Computed values

[GGA-PBE] Si (elemental silicon): shear modulus (Hill average) = 62.67 GPa, Young's modulus (Hill average) = 152.2 GPa, elastic constant C11 = 153.2 GPa, elastic constant C12 = 56.80 GPa, elastic constant C44 = 74.73 GPa [expt.: shear modulus = 64.1 GPa, Young's modulus = 170 GPa (single crystal, bulk value), C11 = 167.4 GPa (single crystal, 298 K), C12 = 63.9 GPa (diamond cubic, single crystal, 300 K, picosecond acoustics phonon imaging), C44 = 79.62 GPa (cubic, single crystal, 298 K)]
[LDA] BAs (boron monoarsenide) (P6₃mc), keeping the BP lattice: shear modulus (Hill average) = 163.5 GPa, Young's modulus (Hill average) = 408.2 GPa, elastic constant C11 = 518.4 GPa, elastic constant C12 = 165.7 GPa, elastic constant C13 = 115.9 GPa [expt.: unstrained BAs (cubic, F-43m): Young's modulus = 388 GPa (single crystal); unstrained BAs (zincblende, F-43m): shear modulus = 128 GPa (single crystal, averaged)]